First-principles data

1. CsScTe2 (R-3m): HSE06 calculated band-gap energy 1.62 eV
2. InGaS3 (Cmc2_1), ε_biax = +1.5% in the (010) plane: PBEsol+D3(BJ) calculated band-gap energy 1.47 eV [measured: unstrained InGaS3 (P61): band gap 2.73 eV (imaging spectroscopic ellipsometry)]
3. YCuSn (P4/nmm): HISS+SOC calculated band-gap energy 0.00 eV
4. Be2Zn2Te3S (Pm): HISS+SOC calculated band-gap energy 2.05 eV
5. CdZnSeTe (Pmm2): PBEsol+D3(BJ) calculated band-gap energy 0.61 eV
6. half-Heusler HfPdSn, ε_biax = -2.4% in the (111) plane: HSE06 calculated band-gap energy 0.47 eV
7. scheelite-type ScVO4 (I4_1/a), ε_biax = -2% in the (110) plane: HSE06 calculated band-gap energy 3.67 eV [measured: unstrained ScVO4 (I41/amd): optical gap 3.49 eV (77 K, lowest band of the luminescence excitation spectrum)]
8. W4Cu3 (P6/mmm), in the Nb4Cu3 lattice: HSE06 calculated band-gap energy 0.00 eV
9. LuCoC2 (Amm2), +2.25% shear strain between [001] and [010]: PBEsol+DMFT calculated band-gap energy 0.00 eV [measured: unstrained LuCoC2 (Amm2): band gap 0 eV (a metal, no gap)]
10. ZrNi2As2 (P-3m1): PBEsol+DMFT calculated band-gap energy 0.00 eV
11. TiZr3 (P4/mmm), on the lattice of TiTa3: WC calculated band-gap energy 0.00 eV [measured: unstrained Ti0.25Zr0.75 (alloy, α (hcp), P63/mmc): band gap 0 eV (a metal, no gap)]
12. ScZrRuCo (P4mm): r²SCAN calculated band-gap energy 0.00 eV
13. KCuO (I4/mmm), biaxially strained by +3% in the (001) plane, cell otherwise fixed: DD-r²SCANH calculated band-gap energy 3.92 eV
14. CsK2BiF6 (R3): r²SCAN+D3(BJ)-ATM calculated band-gap energy 5.36 eV
15. CsVTe3 (C222_1): vdW-DF-cx calculated band-gap energy 0.00 eV
16. BaSrCa2O8 (C2/m): evGW0@r²SCAN calculated band-gap energy 5.79 eV
17. Rb2Zn2AsSb (P-6m2), in the K2Zn2AsSb lattice: PBE0 calculated band-gap energy 1.15 eV
18. CdO (P6_3/m): r²SCAN calculated band-gap energy 0.50 eV [measured: CdO (phase not stated): band gap 0.84 eV (100 K, indirect, thermoreflectance)]
19. Al5C3N (P6_3mc): LDA calculated band-gap energy 0.83 eV [measured: Al5C3N (alloy, P63/mmc): band gap 2.2 eV]
20. corundum V2O3 (R-3c), ε_biax = -2% in the (11-20) plane: HSE06 (remark: doubtful: it relaxed to a cell whose proportions differ from the given one's by over 8%) calculated band-gap energy 1.14 eV [measured: unstrained V2O3 (C2/c): band gap 0.6 eV (at an unstated temperature)]
21. SrAgGaN (P4/nmm): SCAN calculated band-gap energy 0.00 eV
22. Ge2SiN4 (Fd-3m), biaxially strained by +3% in the (111) plane, cell otherwise fixed: DD-RSH-CAM calculated band-gap energy 3.13 eV
23. BaPtAu4 (Cmmm), at 4 GPa: HSE06 calculated band-gap energy 0.00 eV
24. MgScTi (P4/nmm): PBEsol+DMFT calculated band-gap energy 0.00 eV